| formula | space group | system | theory | volume [Å³ per atom] | experimental value |
|---|---|---|---|---|---|
| La3N6V2 | I4/mmm | - | DFT-r2SCAN | 13.8 | volume = 14.01 Å³/atom (diffraction) |
| ThBi | P63/mmc | - | PET-MAD-S 1.6 (machine-learned potential) | 35.4 | - |
| C16H8N2 | P-1 | at a pressure of 1 GPa | PET-OMat-S+D3(BJ) (machine-learned potential) | 9.5 | C16H8N2 (P-1) at ambient pressure: volume = 10.40 Å³/atom (293 K, diffraction) |
| ordered Ge1.5Si1.5C | Pmm2 | -3.6% uniaxial deformation along [001] | DFT-PBEsol | 15.5 | - |
| As2CdK4 | R-3m | - | vdW-DF3-opt2 | 37.2 | volume = 38.42 Å³/atom (diffraction) |
| FO4SeTl3 | I4/mcm | -1.2% uniaxial deformation along [001] | DFT-r2SCAN | 18.7 | - |
| C13H16Ru | P212121 | at a pressure of 4 GPa | rVV10 | 7.3 | C13H16Ru (P212121) at ambient pressure: volume = 8.90 Å³/atom (150 K, diffraction) |
| CPb2Sn | Ama2 | - | PET-OMAD-S (machine-learned potential) | 25.5 | - |
| C20Cl14N4 | P-1 | at 3 GPa | rVV10 | 14.6 | - |
| Ag4CuMo3 | P2/m | - | DFT-r2SCAN | 16.0 | - |
| ordered BaMgAl0.25Ga0.75 | I4mm | +0.75% uniaxial deformation along [110] | DFT-r2SCAN | 31.0 | - |
| beta-brass (CuZn) | Pm-3m | - | DFT-r2SCAN | 12.5 | volume = 12.77 Å³/atom (diffraction) |
| AlCu2GaY | I4mm | at a pressure of 15 GPa | vdW-DF2 | 16.1 | - |
| AlCo3Ge2Mo2W | Pm | - | DFT-r2SCAN | 13.2 | - |
| Ba2Rh2Zn | R-3m | - | PET-OMat-S (machine-learned potential) | 34.6 | - |
| SSeSi | P4/mbm | - | DFT-r2SCAN | 19.7 | - |